{"formula": "rocksalt KF", "case": "external pressure of 5 GPa", "xc": "HSE06@PBE", "calculated band gap [eV]": 8.98, "lab value": "KF (rocksalt, Fm-3m) at ambient pressure: band gap 10.9 eV (80 K, direct, Γ15(3/2)-Γ1 interband threshold, optical absorption)"}
{"formula": "PdDyRbO3", "sg": "Imm2, no. 44", "xc": "GGA-PBEsol", "energy of formation [eV per atom]": -1.80}
{"formula": "MgZnO2", "sg": "P-4m2", "xc": "rigid-ion Morse (force field)", "volume [Å³ per atom]": 11.9}
{"formula": "Mn2ZnSe4", "sg": "Fd-3m, no. 227", "xc": "GGA-PBEsol", "volume [Å³ per atom]": 21.2}
{"formula": "red lead (Pb3O4)", "case": "+2% [100] uniaxial strain", "xc": "GGA-PBEsol", "lattice constant c [Å]": 6.660, "density [g/cm³]": 8.794, "mean distance to the nearest neighbour [Å]": 2.189, "shortest distance from O to its first shell of neighbours [Å]": 2.148, "longest distance from O to its first shell of neighbours [Å]": 2.345, "mean transverse strain [%]": -1.052, "lab value": "unstrained Pb3O4 (minium, P42/mbc): density 9.07 g/cm³ (298 K); unstrained Pb3O4 (tetragonal, P42/mbc): a = 8.815, c = 6.563 Å"}
{"formula": "monoclinic Cr3Se4", "case": "+1% [010] uniaxial strain", "xc": "DFT-LDA", "density of states within about 0.2 eV of the Fermi level [states/eV per atom]": 0.423, "spin polarisation near the Fermi level [%]": 21.19, "largest spin moment on one atom [μB]": 3.378, "energy relative to the unstrained cell [meV/atom]": 0.614, "uniaxial stress, positive in tension [GPa]": 1.069, "lab value": "unstrained Cr3Se4 (C2/m): ordered moment 3 μB (for Cr, 4.2 K, Cr II site)"}
{"formula": "SnNi2Au", "sg": "Amm2, no. 38", "xc": "MACE-MPA-0 (machine-learned potential)", "bulk modulus [GPa]": 128}
{"formula": "Sn6Cu5Pt", "sg": "C2/m, no. 12", "xc": "GGA-PBEsol", "volume [Å³ per atom]": 18.6}
{"formula": "Fe2Sr2As3", "sg": "C2/m, no. 12", "xc": "GGA-PBE", "net moment [μB per atom]": 0.00}
{"formula": "ZrTi3CrN5", "sg": "I4mm, no. 107", "case": "-1.6% isotropic strain within the (001) plane", "xc": "GGA-PBEsol", "strain normal to the (001) plane [%]": 0.734}
{"formula": "half-Heusler BiCuMg", "case": "+1.5% isotropic strain within the (110) plane", "xc": "PET-OMAD-S (machine-learned potential)", "volume [Å³ per atom]": 21.6}
{"formula": "β-MoTe2", "case": "+4.5% isotropic strain within the (001) plane", "xc": "PBE+D3(BJ)", "volume [Å³ per atom]": 25.5, "lab value": "unstrained MoTe2 (P63/mmc): volume 24.96 Å³/atom (diffraction)"}
{"formula": "Al3As2Sb", "sg": "P3m1", "case": "+0.5% biaxial strain in the (0001) plane", "xc": "WC", "calculated smallest direct gap [eV]": 0.306}
{"formula": "zinc-blende ZnS", "sg": "F-43m", "case": "-1% biaxial strain in the (111) plane", "xc": "PET-OMat-S (machine-learned potential)", "energy relative to the unstrained cell [meV/atom]": 1.849, "mean in-plane stress, positive in tension [GPa]": -1.508}
{"formula": "KInHf2O6", "sg": "P4/mmm", "case": "at 7.5 GPa", "xc": "r²SCAN", "calculated smallest direct gap [eV]": 0.988}
{"formula": "MnSiN2", "sg": "Pna21", "case": "+1% biaxial strain in the (010) plane", "xc": "DFT-LDA", "calculated smallest direct gap [eV]": 1.324}